We ran DFT (PBEsol) on the (100) surface of Fe2As (P4/nmm) (3.6 Å film) and found that its density of states N(E) averaged over approximately EF ± 0.2 eV is 0.822 states/eV per atom, its spin polarization near the Fermi level is -47.35 % and its maximum site-projected spin moment is 2.285 Bohr magnetons. When ZrTi2N3 (#12) is calculated with DFT (r2SCAN), the average volume per atom is 10.5 Å3/atom. We ran MACE-MPA-0 (machine-learned potential) on the (10-11) surface of Ag4Al (R-3m) (7.5 Å film) and found that its surface energy σ is 0.80 J/m2. We ran DFT (PBEsol) on a substitutional In impurity at the Si site in CdZnSiO4 (#24) (site fraction 1/4) and found that its lattice constant a is 6.954 Å, its b-axis lattice constant is 7.161 Å, its c lattice constant is 7.381 Å, its average bond length at the dopant site (4 nearest neighbors) is 2.046 Å and its relative change in volume per atom is 4.700 %. We ran DFT (PBEsol) on the (100) surface of Ni2GeSi (#31) (10.1 Å thick) and found that its work function is 4.79 eV. We ran DFT (r2SCAN) on a neutral Hf vacancy in anatase HfO2 (O-rich case, periodic cell with 30 atoms) and found that its ΔEf is 7.25 eV. We ran DFT-LDA on 3R-MoSSe (R3m) and found that its conduction-band effective mass is 0.58 m₀. We ran DFT (PBEsol) on the (11-20) surface of LiCaGaAs2 (#156) (4.2 Å thick) and found that its IP is 4.40 eV. We ran PBE+D3(BJ) on a substitutional As impurity at the Se site (site 2 of 3) in Sn2PtSSe5 (#8) (doped with 6.67% arsenic) and found that its lattice constant a is 6.561 Å, its b-axis lattice constant is 11.40 Å, its c lattice constant is 5.585 Å, its average bond length at the dopant site (3 nearest neighbors) is 2.650 Å and its relative change in volume per atom is -2.346 %. When chalcopyrite AgInSe2 (#122) is calculated with DFT (r2SCAN), the theoretical direct band gap is 0.394 eV. In experiments on it, the band gap is 1.24 eV (chalcopyrite). When a 2D sheet of r-BN (#160) (4 monolayers) is calculated with rev-vdW-DF2, the average distance from each atom to its closest neighbor is 1.451 Å, the thickness d from the bottommost to the topmost atom is 9.805 Å and the mean spacing of neighbouring layers is 3.268 Å. We ran DFT (r2SCAN) on a neutral Se-on-S antisite (site 3 of 5) in a sheet of TiSn3S7Se (36-atom cell) and found that its E_vac − E_CBM is 5.95 eV. When TaNbN (#157) is calculated with PET-MAD-S 1.6 (machine-learned potential), the average volume per atom is 13.4 Å3/atom. We ran HSE06@PBE on a 2D sheet of portlandite (CaH2O2) (1L) and found that its IP is 6.33 eV. We ran PET-OMat-S (machine-learned potential) on Ni substituting for Si (site 3 of 3) in ZrTi3Si4 (Cmc21) (1 in 16) and found that its energy of substitution is 0.65 eV. When a neutral Li vacancy in layered LiCoO2 (R-3m) (28-atom cell) is calculated with DFT (PBE), the total magnetic moment per cell is 1.002 Bohr magnetons and the maximum site-projected spin moment is 0.125 Bohr magnetons. We ran DFT-LDA on the (10-10) surface of wurtzite CdTe (P63mc) (11.9 Å film) and found that its IP is 5.44 eV. As measured, CdTe (F-43m) has an ionisation energy of 5.72 eV. When Mg2In4SbAs (#9) is calculated with WC (remark: doubtful), the density of states N(E) averaged over approximately EF ± 0.4 eV is 0.308 states/eV per atom. When CuInTe2 (#12) is calculated with PET-OMAD-S (machine-learned potential), the lowest optical phonon frequency at Γ (imaginary shown as negative) is 58.38 1/cm. When the (100) surface of ThCo2Sn2 (#129) (6.6 Å thick) is calculated with DFT (PBEsol), the average distance from each atom to its closest neighbor is 2.553 Å, the vertical distance between the film's topmost and bottommost nuclei is 4.846 Å and the minimum nearest-neighbour distance is 2.384 Å. We ran MACE-MPA-0 (machine-learned potential) on a neutral O vacancy (site 2 of 2) in GaAlO3 (#155) (40-atom supercell, referenced to the pure elements) and found that its ΔEf is 5.45 eV. When NiRu3Al4 (#229) is calculated with PET-OMat-S (machine-learned potential), the ΔHf is -0.69 eV per atom. When rock-salt ScSb (#225) is calculated with PET-OMat-S (machine-learned potential), the ΔHf is -0.93 eV per atom. When it is measured, the formation enthalpy is -224 kJ/mol (298 K, direct synthesis calorimetry). We ran PW91 on a neutral In vacancy in InBTeF4 (#216) (28-atom supercell, referenced to the pure elements) (remark: doubtful: it includes the strain energy of another functional's geometry) and found that its ΔEf is 2.59 eV.